compound & symmetry & system & theory & remark & volume [Å³ per atom] & experimental value \\
\hline
BaPbHf$_2$O$_6$ & P4/mmm, tetragonal & -2% (001) biaxial strain & SevenNet-l3i5 (machine-learned potential) & - & 14.2 & - \\
NiCo$_2$B & Pnma, orthorhombic & +1.5% (001) biaxial strain & PET-OMat-S (machine-learned potential) & - & 9.5 & - \\
BiSbSTe2 & Cm & -1.6% biaxial strain in the (100) plane & PBE+D3(BJ) & - & 29.2 & - \\
rock-salt silver chloride & Fm-3m, cubic & [110] axis strained uniaxially by +0.75% & GFN1-xTB (tight binding) & - & 21.7 & unstrained AgCl (Fm-3m): volume 21.33 Å³/atom (diffraction) \\
SrCaNbZrO$_6$ & F-43m, cubic & - & DFT-r2SCAN & - & 13.5 & - \\
La$_2$ScAlO$_6$ & I4/m, tetragonal & +1% (100) biaxial strain & PET-MAD-S 1.6 (machine-learned potential) & - & 12.1 & - \\
GdCo$_4$B$_4$ & P4$_2$/nmc, tetragonal & - & PBE+U & - & 9.8 & - \\
Ti2Ni & Fd-3m & at 6 GPa & DFT-PBEsol & doubtful: the cell may not be fully relaxed & 13.9 & Ti2Ni (Fd-3m) at ambient pressure: volume 14.94 Å³/atom (diffraction) \\
ordered Hf$_{0.25}$Zr$_{0.25}$Ti$_{0.5}$Se$_2$ & C222, orthorhombic & - & DFT-r2SCAN & - & 25.0 & - \\
CdHg$_2$Se$_3$ & P3m1, trigonal & - & DFT (LDA) & - & 28.5 & - \\
ordered Ge$_{0.25}$Si$_{0.75}$O$_2$ & C2, monoclinic & [010] axis strained uniaxially by +1.6% & rigid-ion Morse (force field) & - & 14.8 & - \\
O3-NaScO2 & R-3m & - & DFT-PBE & - & 12.0 & volume 11.77 Å³/atom (diffraction) \\
lutetium nickel borocarbide & I4/mmm, tetragonal & - & CHGNet 0.3.0 (machine-learned potential) & - & 10.4 & - \\
TaNbMo$_3$ & R3m, rhombohedral & [1-100] axis strained uniaxially by +1.2% & PET-OMat-S (machine-learned potential) & - & 16.7 & - \\
rock-salt TiC & Fm-3m & - & DFT-r2SCAN & - & 10.2 & volume 10.13 Å³/atom (diffraction) \\
WSb$_2$ & Fdd2, orthorhombic & - & MACE-MPA-0 (machine-learned potential) & - & 23.5 & - \\
3C-SiC & F-43m & - & PET-MAD-S 1.6+D3(BJ) (machine-learned potential) & - & 10.2 & volume 10.35 Å³/atom (diffraction) \\
In$_2$MnSnTe$_4$ & I-42m, tetragonal & +1.6% (001) biaxial strain & MACE-MPA-0 (machine-learned potential) & - & 33.6 & - \\
MoCu & P4/nmm, tetragonal & - & DFT-PBEsol & - & 13.7 & - \\
cubic BiAlO$_3$ & - & 2 GPa & PET-MAD-S 1.6 (machine-learned potential) & - & 10.5 & - \\
PtMn & P4/mmm, tetragonal & - & CHGNet 0.3.0 (machine-learned potential) & not the ground state; doubtful: it relaxed to a cell whose proportions differ from the given one's by over 8% & 15.0 & volume 14.66 Å³/atom (diffraction) \\
PdCd$_3$ & Pm-3m, cubic & [001] axis strained uniaxially by +3% & vdW-DF2 & - & 21.2 & - \\
CSi$_{11}$ & P3m1, trigonal & - & DFT-r2SCAN & - & 18.5 & - \\
TaNb$_5$P$_6$ & R32, rhombohedral & 3 GPa & PET-OMat-S (machine-learned potential) & - & 15.9 & - \\
TiTaCo6 & P4/mmm & +1.2% uniaxial strain along [100] & EAM (force field) & - & 12.5 & - \\
K2SeBr6 & Fm-3m & - & MACE-MPA-0 (machine-learned potential) & - & 34.6 & volume 30.91 Å³/atom (diffraction) \\
tin monosulfide & P6$_3$/mmc, hexagonal & - & vdW-DF2 & - & 28.9 & SnS (Pnma): volume 24.19 Å³/atom (diffraction) \\
CdInGaSe$_4$ & I-4, tetragonal & -4.5% (110) biaxial strain & DFT-r2SCAN & - & 25.8 & - \\
double perovskite Sr$_2$CoTeO$_6$ & - & - & PBE+U & - & 13.0 & - \\
fcc titanium & - & - & PET-OMat-S (machine-learned potential) & - & 17.2 & Ti (P63/mmc): volume 17.66 Å³/atom (diffraction) \\
β-iron monoboride & - & antiferromagnetic order between adjacent (010) planes & DFT-PBEsol & - & 7.8 & FeB (Pnma): volume 8.23 Å³/atom (300 K, diffraction) \\
B2NP & Cmm2 & at 1 GPa & GFN1-xTB (tight binding) & - & 12.2 & - \\